| crystal | symmetry | system | measured | theory | remark | result |
|---|---|---|---|---|---|---|
| TiSi2C2Sn | P3m1 | - | - | DFT (PBEsol) | - | volume per atom 15 Å3/atom |
| rhombohedral Sb2Se2Te | R-3m | +2% (0001) biaxial strain | - | PBEsol+D3(BJ) | doubtful: the gap is so narrow that the bands may be crossed or inverted | computed band gap 0.0 eV |
| monoclinic TiTaGe2Si2 | C2 | - | - | DFT (PBEsol) | - | unit-cell edge length a 4.873 Å; unit cell dimension b 8.423 Å; unit-cell parameter c 4.979 Å; density 8.015 g/cm3; average nearest-neighbor distance 2.574 Å; lattice parameter β (conventional cell) 119.3 degrees |
| rhombohedral In3ScO6 | R32 | - | - | MACE-MPA-0 (machine-learned potential) | - | VRH shear modulus G 64.64 GPa; Young's modulus E in the Hill approximation 170.5 GPa; maximum phonon frequency at Γ (simulation cell) 604.3 cm^-1; energy per atom referenced to the R3 atomic arrangement -3.716 meV/atom; polycrystalline Poisson's ratio ν (Hill average) 0.319; vL (polycrystal) 6.248 km s⁻¹ |
| Lu2ZnS4 | Fd-3m | - | - | PET-OMat-S+D3(BJ) (machine-learned potential) | - | vL (polycrystal) 4.445 km s⁻¹; transverse acoustic velocity vT in polycrystalline form 2.291 km s⁻¹; Debye temperature from elastic constants 272.6 K |
| Zn3InAlO6 | R3m | - | - | DFT (PBEsol) | - | unit-cell edge length a 3.250 Å; unit-cell parameter c 41.29 Å; density 5.726 g/cm3; average nearest-neighbor distance 1.950 Å; shortest Zn nearest-neighbour distance 1.951 Å; longest Zn bond length in the first coordination shell 1.983 Å |
| orthorhombic NbRh | Pmma | uniaxial strain ε = +1% along [010] | unstrained NbRh (Pmma): volume = 15.25 Å³/atom (diffraction) | DFT (PBEsol) | - | volume per atom 15 Å3/atom |
| cubic Li3Bi | - | - | - | PBE+D3(BJ) | - | volume per atom 18 Å3/atom |
| trigonal WReS4 | P-3m1 | external pressure of 6 GPa | - | PBE+D3(BJ) | - | near-Fermi-level density of states (DOS, window half-width ≈ 0.4 eV) 0.410 states/eV per atom |
| tetragonal Fe2PtPd | P4/mmm | - | - | DFT (PBE) | - | computed band gap 0.0 eV |
| Ba4Y2ScSbSe10 | Cm | - | - | r2SCAN meta-GGA | - | density 5.122 g/cm3; average nearest-neighbor distance 2.866 Å; unit-cell edge length a 18.05 Å; unit cell dimension b 4.385 Å; unit-cell parameter c 13.79 Å; lattice parameter β (conventional cell) 90.00 degrees |
| monoclinic Sn3CdO4 | C2/m | +2.4% (001) biaxial strain | - | rev-vdW-DF2 | - | E_strain 6.942 meV/atom; mean in-plane normal stress in the tension-positive convention 2.825 GPa |